{"formula": "Pb3SnSeTe3", "sg": "#123", "xc": "PBEsol", "heat of formation [eV/atom]": -0.4}
{"formula": "BaNi3 intermetallic", "sg": "#166", "xc": "HSE06", "heat of formation [eV/atom]": 0.1}
{"formula": "Pt3Ag intermetallic", "sg": "#187", "xc": "r²SCAN", "heat of formation [eV/atom]": 0.0}
{"formula": "Sn2Si5C", "sg": "#35", "xc": "r²SCAN", "heat of formation [eV/atom]": 0.4}
{"formula": "Ta2Zr3", "sg": "Fmmm", "xc": "r²SCAN", "heat of formation [eV/atom]": 0.1}
{"formula": "SrYAl3Ga intermetallic", "sg": "#160", "xc": "PBEsol", "heat of formation [eV/atom]": -0.4}
{"formula": "Mg2Hg3STe4", "sg": "#160", "xc": "MACE-MPA-0 (machine-learned potential)", "heat of formation [eV/atom]": -0.4}
{"formula": "HgMoO4", "sg": "C2/c", "xc": "r²SCAN", "heat of formation [eV/atom]": -1.6}
{"formula": "Rh3Hg2Sb", "sg": "P-3m1", "xc": "PBEsol", "heat of formation [eV/atom]": -0.1}
{"formula": "nickel silver antimonide Ni2AgSb", "sg": "#225", "xc": "HSE06", "heat of formation [eV/atom]": -0.1}
{"formula": "beryllium cadmium zinc selenide Be3Cd2Zn2Se7", "sg": "#160", "xc": "PBEsol", "heat of formation [eV/atom]": -0.6}
{"formula": "Ba2InAsO6", "sg": "Fm-3m", "xc": "LAK", "heat of formation [eV/atom]": -2.3}
{"formula": "Co4HfNbSi4", "sg": "Cmmm", "xc": "HSE06", "heat of formation [eV/atom]": -0.5}
{"formula": "BeCd3Se2Te2", "sg": "C2", "xc": "LDA", "remark": "doubtful: it includes the strain energy of another functional's geometry", "heat of formation [eV/atom]": -0.4}
{"formula": "Rb2NbSeBr5", "sg": "I4mm", "xc": "PET-MAD-S 1.6 (machine-learned potential)", "heat of formation [eV/atom]": -1.6}
{"formula": "scandium titanium sulfide ScTiS", "sg": "#129", "xc": "r²SCAN", "heat of formation [eV/atom]": -1.4}
{"formula": "Ge3C", "sg": "#160", "xc": "r²SCAN", "heat of formation [eV/atom]": 0.6}
{"formula": "Ba2Pd2TeSe", "sg": "#12", "xc": "SevenNet-0 (machine-learned potential)", "heat of formation [eV/atom]": -1.2}
{"formula": "kesterite Cu2ZnSnSe4", "sg": "#82", "experiment": "formation enthalpy = -392 kJ/mol (calorimetry of direct synthesis from the elements)", "xc": "PET-OMat-S (machine-learned potential)", "heat of formation [eV/atom]": -0.4}
{"formula": "Cd8SeTe7", "sg": "P-4m2", "xc": "PBEsol", "heat of formation [eV/atom]": -0.4}
{"formula": "Hf5Ta3V4 intermetallic", "sg": "#107", "xc": "HSE06", "heat of formation [eV/atom]": 0.1}
{"formula": "rubidium silver aluminum fluoride RbAgAlF6", "sg": "#5", "xc": "PET-MAD-S 1.6 (machine-learned potential)", "heat of formation [eV/atom]": -2.8}
{"formula": "YCuAg intermetallic", "sg": "#63", "xc": "PET-OMat-S (machine-learned potential)", "heat of formation [eV/atom]": -0.3}
{"formula": "NbWMoS6", "sg": "Cm", "xc": "HSE06+D3(BJ)", "heat of formation [eV/atom]": -1.1}
{"formula": "barium palladium silver carbide Ba2PdAgC", "sg": "#123", "xc": "SOGGA", "heat of formation [eV/atom]": 0.0}
{"formula": "lead mercury sulfide PbHgS2", "sg": "#12", "xc": "RPA@r2SCAN", "heat of formation [eV/atom]": -0.4}
{"formula": "calcium niobium oxide CaNb2O6", "sg": "#12", "experiment": "CaNb2O6 (Pbcn): formation enthalpy = -3.0807 eV/atom (298 K)", "xc": "LDA", "heat of formation [eV/atom]": -3.1}
{"formula": "AcLaTl2SeS3", "sg": "#6", "xc": "PBEsol", "heat of formation [eV/atom]": -1.5}
{"formula": "titanium niobium nitride TiNb2N", "sg": "#129", "xc": "TM", "heat of formation [eV/atom]": -0.8}
{"formula": "strontium ruthenium gallium oxide Sr2RuGaO6", "sg": "#225", "xc": "SCAN+rVV10", "remark": "not the ground state", "heat of formation [eV/atom]": -2.4}
{"formula": "ZrRh3B", "sg": "Pm-3m", "xc": "RPA@r2SCAN", "heat of formation [eV/atom]": -0.7}
{"formula": "Al3In2P4Sb", "sg": "#1", "xc": "HSE06", "heat of formation [eV/atom]": -0.5}